Calculated properties

Compound & Symmetry & Case & Functional & Remark & Result & measured \\
\hline
chalcopyrite AgAlS2 & I-42d & -1% biaxial strain in the (100) plane & PET-OMat-S+D3(BJ) (machine-learned potential) & - & volume 20.7 Å³ per atom & unstrained AgAlS2 (I-42d): volume = 20.80 Å³/atom (diffraction) \\
Pb2Si5C4Ge3 & No. 160 & at 1 GPa & PBEsol & - & density of states within about 0.4 eV of the Fermi level 0.230 states/eV per atom & - \\
COTe & No. 160 & +2% uniaxial strain parallel to [11-20] & SCAN0 & - & computed band gap 4.86 eV & - \\
PbZrO3 & No. 38 & -0.75% uniaxial strain parallel to [001] & PBEsol & - & hole mass (harmonic mean over directions) 0.570 m_e; energy relative to the unstrained cell 0.351 meV/atom; uniaxial stress, positive in tension -1.042 GPa & - \\
SrGeF6 & No. 166 & - & PET-MAD-S 1.6 (machine-learned potential) & without LO-TO splitting & highest zone-center phonon 638 cm⁻¹ & - \\
Ta2Nb2SiP7 & P1 & - & r²SCAN & - & volume 16.1 Å³ per atom & - \\
SbSeBr & No. 156 & 25% unlike-species pairs, P3m1 ordering & r2SCAN+D3(BJ) & - & volume 28.9 Å³ per atom & - \\
Gd2CN2O2 & No. 164 & +1.5% biaxial strain in (0001), no Poisson relaxation & HSE06+BSE & doubtful & binding energy of the lowest direct exciton 0.700 eV; refractive index at 589 nm with excitons 2.045 & - \\